PBEsol run on LaRuNiGa2 (P4/nmm), (100) surface, 4.3 Å film (remark: doubtful) finished: density of states within about 0.2 eV of the Fermi level = 0.487 states/eV per atom
SevenNet-0 (machine-learned potential) run on VO2 (I4/m) (remark: doubtful: it relaxed to a cell whose proportions differ from the given one's by over 8%) finished: volume = 12.6 Å³ per atom; vs experiment: VO2 (P21/c): volume 9.79 Å³/atom (diffraction)
LDA run on Zr4CoAg (P4/mcc), Hf-on-Zr substitution (Hf_Zr), substitution level 1/16 (remark: doubtful: it includes the strain energy of another functional's geometry) finished: substitution energy = -0.01 eV
PBEsol run on In (Im-3m), Na substitutional (Na_In), substitution level 1/32 (remark: doubtful) finished: substitution energy = -0.55 eV
PBEsol run on WCr (P4/nmm), (001) surface plane, 6.0 Å thin film finished: surface energy = 4.05 J/m²
PBEsol run on KAuBr6 (P-1), neutral K vacancy, 32-atom cell, from the pure elements finished: formation energy = 4.45 eV
HSE06 run on ordered Ge0.25Si0.75 (Pm), Bi-on-Ge substitution (Bi_Ge) (next to 3 Ge and 1 Si), substitution level 1/8 finished: calculated widest gap near the Fermi level = 0.279 eV, calculated gap between filled and empty levels = 0.000 eV
LDA run on ordered Al0.25Ga0.75P0.5As0.5 (I4/mmm) finished: density of states within about 0.4 eV of the Fermi level = 0.472 states/eV per atom
HSE06 run on Zr2FeIn (P4/mmm), (110) surface plane, 6.7 Å thin film (remark: doubtful) finished: largest spin moment on one atom = 2.450 μB
r2SCAN run on ZrPd2O6 (P-31m), Ag-on-Pd substitution (Ag_Pd), substitution level 1/6 finished: substitution energy = 2.71 eV
BEEF-vdW run on ThTl2F6 (P-62m), neutral Tl interstitial (Tl_i), 27-atom host supercell (remark: doubtful: the cell, or its vacuum, may be too small for this result) finished: calculated widest gap near the Fermi level = 1.640 eV
r2SCAN run on Ni3O4 (Cmmm) (remark: not the ground state; doubtful) finished: density of states within about 0.4 eV of the Fermi level = 0.823 states/eV per atom
r2SCAN run on ordered Mg0.5Hg0.5Te (Pmn21) finished: hole mass (harmonic mean over directions) = 0.431 m_e
r2SCAN+SOC run on Ba4Sr2Ca3 (C2/m), (100) surface, 9.4 Å film (remark: doubtful) finished: density of states within about 0.2 eV of the Fermi level = 1.647 states/eV per atom
PBEsol+SOC run on ScCrS3 (R-3) finished: largest spin moment on one atom = 2.829 μB, largest orbital moment on one atom, in size = 0.023 μB
r2SCAN run on Mn6ZnGeN2 (P4/mmm), Co-on-Zn substitution (Co_Zn), substitution level 1/4 (remark: doubtful) finished: substitution energy = -0.21 eV